DFT results

We ran r2SCAN + spin-orbit coupling on holes in Mg2SnF6 [P-31m] and found that its thermoelectric power at 300 K and a carrier density of 1e+18 cm⁻³ is 595 uV/K, its thermoelectric power at 300 K and a carrier density of 1e+19 cm⁻³ is 398 uV/K, its thermoelectric power at 300 K and a carrier density of 1e+20 cm⁻³ is 210 uV/K and its thermoelectric power at 300 K and a carrier density of 1e+21 cm⁻³ is 85 uV/K.
In the lab, MoB2 (P6/mmm) shows a volume of 8.27 Å³/atom (diffraction). When beta-MoB2 [R-3m] is calculated with r²SCAN, the V/N is 9.1 Å^3/atom.
When Gd3FeO6 [Cmc2_1] (at T = 300 K) is calculated with r2SCAN+U, the frequency at which the normalised accumulated lattice thermal conductivity reaches 50% is 50 cm⁻¹ and the frequency at which the normalised accumulated lattice thermal conductivity reaches 90% is 136 cm⁻¹.
We ran r2SCAN+U on Mg3Mn2O8 [Cmce] and found that its mean onsite force constant of the magnesium atoms is 160 N/m, its mean onsite force constant of the manganese atoms is 653 N/m and its mean onsite force constant of the oxygen atoms is 239 N/m.